Formula; Space group; Theory; Result; measured
C14H7O3N2Cl2F; P-1; r2SCAN+D4; B_0 11 GPa; -
iron monoaluminide; P4/mmm, no. 123; r2SCAN meta-GGA; "ρ 5.44 g/cc; E_hull (compound itself excluded from the hull) 45 meV per atom; cohesive energy 4.33 eV per atom; density of states at the Fermi level 0.50 per eV per atom"; FeAl (Pm-3m): density 5.56 g/cm³
(ClOF2)(AsF6); Pna21; r2SCAN+rVV10; "ρ 3.18 g/cc; E_hull (compound itself excluded from the hull) -30 meV per atom; cohesive energy 2.88 eV per atom"; -
spinel mercury thiochromite; -; r2SCAN meta-GGA; B_0 89 GPa; -
Y5Mg24; I-43m, no. 217; DFT (PBEsol); net spin moment 0.00 Bohr magnetons per atom; -
Al4SiC4; P63mc, no. 186; diffusion Monte Carlo on cohesion (with LDA's fixed nodes, against r2SCAN); change in cohesive energy on going from DFT to diffusion QMC -0.01 eV per atom; -
CoH6C4O6; P21/c, no. 14; r2SCAN+rVV10; atomic volume 8.6 Å^3/atom; volume 10.01 Å³/atom (298 K, diffraction)
Hf4C3O; Cmmm, no. 65; r2SCAN meta-GGA; net spin moment 0.00 Bohr magnetons per atom; -
Ti5Ga3; P63/mcm, no. 193; r2SCAN meta-GGA; net spin moment 0.22 Bohr magnetons per atom; -
half-Heusler LiInSn; -; r2SCAN meta-GGA; atomic volume 25.2 Å^3/atom; volume 24.80 Å³/atom (diffraction)
ZnMnS2; P3m1, no. 156; r2SCAN meta-GGA; atomic volume 20.5 Å^3/atom; -
Ti4ZnBi2; I4/mcm, no. 140; r2SCAN+rVV10; net spin moment 0.70 Bohr magnetons per atom; -
MgB4; Pnma; r2SCAN meta-GGA; "ρ 2.53 g/cc; E_hull (compound itself excluded from the hull) -7 meV per atom; cohesive energy 5.47 eV per atom"; density 2.495 g/cm³ (pycnometry)
ScAl3N4; Amm2; evGW0 from r2SCAN; minimum direct band gap (evGW0) 5.16 eV; -
MgZr2O5(100) surface; Cmcm, no. 63; r2SCAN meta-GGA; γ_surf 1.04 J m-2; -
germyl chloride; Cmc21, no. 36; rev-vdW-DF2; atomic volume 16.1 Å^3/atom; -